Calculated properties

We ran HSE06 on potassium thioantimonate in I-43m and found that its calculated minimum direct energy gap is 3.50 eV. When Os₂MgSi₂ in I4/mmm is calculated with r2SCAN, the enthalpy of formation is -0.32 eV/atom. When Zr2CSe MAX phase in P63/mmc is calculated with PBEsol, fully quasi-harmonic, the full-QHA α_V/3 at 300 K (PBEsol) is 7.0 10⁻⁶/K. As measured, it has a linear thermal expansion coefficient of 8.94 10⁻⁶/K (polycrystal, along c, 295 to 873 K, high-temperature X-ray diffraction). We ran r2SCAN on lead metavanadate in R3 and found that its density is 5.47 g/cm³ and its cohesive energy per atom is 5.50 eV/atom. Experimentally, PbV2O6 (Pnma) has a density of 5.88 g/cm³.